Calculated properties

Co3Pt4Cu5 (space group P3m1), uniaxial strain ε = +1.5% along [11-20] / PET-OMat-S (machine-learned potential) / E(ε) − E(0) 1.964 meV atom⁻¹ / σ_uniaxial (tensile > 0) 3.090 GPa
CaFeOTe (space group P21/m), -2% equibiaxial strain in (001) / PET-OMat-S (machine-learned potential) / cell volume per atom 20.5 Å³/atom
I2Br (space group C2), uniaxial [100] strain of +1%, laterally clamped / r²SCAN+D3(BJ) / calculated electronic band gap 1.38 eV
MgTaBi (space group P4/nmm) / HSE06 / density of states within about 0.2 eV of the Fermi energy 0.464 states/eV per atom
Ti3Nb2V2N7 (space group R3m), at 20 GPa / PBEsol / density of states within about 0.4 eV of the Fermi energy 0.521 states/eV per atom
MnPt5Sb (space group P4/mmm), cell parameters taken from MnCu5Sb / HSE06 / magnetic moment per atom 0.67 μ_B/atom
Ti2NbCu6Al3 (space group P4/mmm), -1.5% biaxial strain in the (001) plane, other dimensions held / HSE06 / calculated electronic band gap 0.00 eV
6R-TaSe2, at 3 GPa / r²SCAN+D3(BJ) / density of states within about 0.2 eV of the Fermi energy 0.554 states/eV per atom
Li2BeSiTe4 (space group P1), +4.5% equibiaxial strain in (001) / LDA / calculated minimum direct energy gap 0.563 eV
ZrNb6Au (space group Amm2) / r2SCAN / cell volume per atom 18.4 Å³/atom
rutile NbO2 / r2SCAN / cell volume per atom 11.8 Å³/atom [expt.: NbO2 (I41/a): volume = 11.68 Å³/atom (diffraction)]
Ti3TaCd2C2 (space group P3m1) / r2SCAN / crystal density 7.912 g cm⁻³ / mean nearest-neighbour distance 2.349 Å / unit cell dimension a 3.102 Å / unit-cell edge length c 14.44 Å / Cd-site bond length averaged over the 12 nearest neighbours 3.075 Å
ScTi2VO6 (space group R3), R3 ordered phase, 88% dissimilar pairs / PET-OMat-S (machine-learned potential) / stiffness matrix element C44 79.18 GPa / maximum phonon frequency at Γ (simulation cell) 590.9 1/cm / total energy with respect to the R3 configuration with 100% unlike-atom pairs 5.896 meV atom⁻¹ / Poisson's ratio νH in the Hill approximation 0.325 / vL (polycrystal) 7.917 km/s / transverse acoustic velocity vT in polycrystalline form 4.035 km/s
MgHg2S3 (space group Cc) / HSE06 / calculated electronic band gap 1.59 eV
Ti3S4Te2 (space group P-3m1) / LDA / density of states within about 0.2 eV of the Fermi energy 0.401 states/eV per atom
RbBaHgBi (space group F-43m) / PBEsol / directionally averaged hole effective mass (harmonic mean) 0.373 m0 / G_Hill 14.03 GPa / Hill-averaged Young's modulus 34.97 GPa / stiffness matrix element C11 37.07 GPa / stiffness matrix element C12 15.90 GPa
IrMn8 (space group I4/mmm), cell parameters taken from IrNi8 / HSEsol / calculated electronic band gap 0.00 eV
Al4Zr3C6 (space group R-3m) / r2SCAN / density of states within about 0.4 eV of the Fermi energy 0.152 states/eV per atom
Pt3Ti2CuAl6 (space group Cmmm) / r2SCAN / heat of formation -0.74 eV/atom
NaCuBi2O2Se2 (space group P-4m2) / PBEsol / CBM effective mass 0.15 m0
RbKNaAuF6 (space group F-43m) / HSE06 / calculated electronic band gap 0.00 eV
BaCa5O6 (space group C2/m), +1.5% biaxial strain in the (001) plane / HSE06 / calculated electronic band gap 4.85 eV
NbCo2 (space group P63/mmc), -1.5% equibiaxial strain in (10-10) / HSE06 / magnetic moment per atom 1.52 μ_B/atom
TaTi2S2Se4 (space group Cm) / HSE06+D3(BJ) / density of states within about 0.2 eV of the Fermi energy 0.312 states/eV per atom